| Formula | Space group | System | Method | Remark | Result | experiment |
|---|---|---|---|---|---|---|
| BaCa2S3 | Immm, No. 71 | - | PET-OMat-S (machine-learned potential) | - | lowest Γ-point phonon frequency excluding acoustic modes (imaginary reported as negative) -55.02 cm-1 | - |
| Ga3SiCN3 | Pm, No. 6 | - | DFT (r2SCAN) | - | lowest Γ-point phonon frequency excluding acoustic modes (imaginary reported as negative) 147.8 cm-1; orientationally averaged electronic relative permittivity εr,∞ 5.616; n∞ (orientational average) 2.370 | - |
| Sr2CdO3 | Imm2, No. 44 | +0.8% biaxial strain in the (001) plane | AM05 | - | strain energy 1.208 meV per atom; mean in-plane stress σ∥ (positive = tensile) 1.504 GPa | - |
| Ta6Cr2MoCo3 | Immm, No. 71 | - | r2SCAN+rVV10 | - | theoretical VBM–CBM gap 0.00 eV | - |
| KGeO6I | P312, No. 149 | - | MS0 | - | E_f -1.26 eV atom⁻¹ | - |
| MgInGa4S8 | F-43m, No. 216 | -2% uniaxial strain along [111] | MVS | - | N(E) within ~0.4 eV of EF 0.172 states/eV per atom | - |
| AgNi4Sn | F-43m, No. 216 | on the lattice of AgCu4Sn | DFT (r2SCAN) | - | lowest Γ-point phonon frequency excluding acoustic modes (imaginary reported as negative) 77.41 cm-1 | - |
| W2RuPt | P4/mmm, No. 123 | - | PET-MAD-S 1.6 (machine-learned potential) | without LO-TO splitting | highest-frequency Γ mode without LO–TO splitting 219 cm-1 | - |
| Hf2CB | P4/nmm, No. 129 | - | hybrid DFT (HSE06) | - | theoretical VBM–CBM gap 0.00 eV | - |
| Ti2ZrAl6 | P6/mmm, No. 191 | - | DFT (r2SCAN) | - | theoretical VBM–CBM gap 0.00 eV | - |
| YBO2S | Cmc21 | - | hybrid DFT (HSE06) | - | volume per atom 18.5 A^3/atom | - |
| Sc3Ru2Rh | P-3m1, No. 164 | - | DFT (LDA) | - | E_f -0.72 eV atom⁻¹ | - |
| F | Cmce, No. 64 | at 2 GPa | r2SCAN+D3(BJ) | without LO-TO splitting | highest-frequency Γ mode without LO–TO splitting 1016 cm-1 | - |
| K2AlTlI6 | R3, No. 146 | on the lattice of K2ScTlI6 | hybrid DFT (HSE06) | - | theoretical VBM–CBM gap 2.69 eV | - |
| Al2NiSi | P63/mmc, No. 194 | - | DFT (r2SCAN) | - | E_f -0.10 eV atom⁻¹ | - |
| W3Pd | Pm-3n, No. 223 | - | PET-OMat-S (machine-learned potential) | - | E_f 0.21 eV atom⁻¹ | - |
| In3GaAsPSb2 | Cm | -0.5% biaxial strain in the (001) plane | DFT (r2SCAN) | without LO-TO splitting | highest-frequency Γ mode without LO–TO splitting 334 cm-1 | - |
| Ge7Si3C4 | R3m | - | rev-vdW-DF2 | - | volume per atom 16.3 A^3/atom | - |
| LiHTe | Ama2, No. 40 | - | hybrid DFT (HSE06) | - | volume per atom 23.4 A^3/atom | - |
| Na2InRhCl6 | R3, No. 146 | - | DFT (PBEsol) | - | E_f -1.12 eV atom⁻¹ | - |
| YScIn2N4 | R-3m, No. 166 | at 15 GPa | DSH | - | theoretical VBM–CBM gap 3.42 eV | - |
| Na2LiS3 | Cm, No. 8 | - | DFT (PBEsol) | - | hole conductivity effective mass (directional harmonic mean) 1.615 m_0; polycrystalline shear modulus in the Voigt-Reuss-Hill approximation 9.48 GPa; E_VRH 24.81 GPa; Poisson's ratio from the Hill-averaged bulk and shear moduli 0.309; vL (polycrystal) 4.226 km/s | - |
| trigonal Se | P3121, No. 152 | -0.75% biaxial strain in the (10-10) plane | DFT (LDA) | - | theoretical Eg^dir 1.508 eV | unstrained Se (P3221): smallest direct gap 1.95 eV (at an unstated temperature) |
| NaLi2AgI4 | I-42m, No. 121 | -4.5% uniaxial strain along [110] | DFT (r2SCAN) | - | lowest Γ-point phonon frequency excluding acoustic modes (imaginary reported as negative) 31.35 cm-1; orientationally averaged electronic relative permittivity εr,∞ 3.221; n∞ (orientational average) 1.795 | - |
| MgHg2WN4 | I-42m | - | DFT (PBEsol) | doubtful | static dielectric constant κ 29.9 | - |
| MgNi3Ag2 | P-3m1, No. 164 | - | MS0 | - | E_f 0.17 eV atom⁻¹ | - |
| La2AlInO6 | R-3, No. 148 | - | DFT (PBEsol) | doubtful: the cell and its end members may not have kept one structure | mixing enthalpy with respect to R-3c LaAlO3 and R-3c LaInO3 23.91 meV per atom | - |
| rutile-type WO2 | - | - | DFT (PBEsol) | - | N(E) within ~0.4 eV of EF 0.268 states/eV per atom | - |
| In2Ga5Sb7 | R3m | - | DFT (PBEsol) | - | lattice parameter along the a axis 4.410 Å; lattice parameter c 75.50 Å; D_calc 5.604 g/cm^3; avg. NN distance rNN 2.677 Å | - |
| Sn3S4Te2 | P3m1, No. 156 | - | r2SCAN+rVV10 | - | volume per atom 26.1 A^3/atom | - |
| CaGa2Te4 | P-42m, No. 111 | - | DFT (LDA) | - | effective mass of electrons 0.14 m_0 | - |
| FeRh3Al2 | P4/mmm, No. 123 | +3% uniaxial strain along [100] | DFT (LDA) | - | net spin moment 0.67 μ_B/atom | - |